Simulation summary

| Compound | Symmetry | Case | measured | Functional | Remark | Mean atomic volume [Å^3/atom] |
|---|---|---|---|---|---|---|
| calcite-type iron borate | - | +1% axial strain in the [0001] direction | unstrained FeBO3 (R-3c): volume = 8.95 Å³/atom (diffraction) | SevenNet-0 (machine-learned potential) | - | 9.4 |
| Br7GaSe | Pc | - | volume = 33.69 Å³/atom (208 K, diffraction) | rev-vdW-DF2 | - | 33.5 |
| SeTe2 | R3m | - | - | rev-vdW-DF2 | - | 30.6 |
| Al2SnTe | I-42d | - | - | PBEsol | - | 30.0 |
| Ag3In5 | Cm | - | - | r²SCAN | - | 22.3 |
| Mg5TiZr4 | P4/mmm | under biaxial strain of +2% in the (001) plane | - | PET-OMAD-S (machine-learned potential) | - | 20.7 |
| BiPd2Te | P-6m2 | - | - | MACE-MPA-0 (machine-learned potential) | - | 22.7 |
| FeRh2In3 | P4/mmm | - | - | r²SCAN | not the ground state | 16.5 |